HSE06@PBE predicts that InYO3 (P3m1) has a calculated band gap of 3.51 eV. As measured, InYO3 (P63cm) has a band gap of 3.8 eV (powder, diffuse reflectance edge).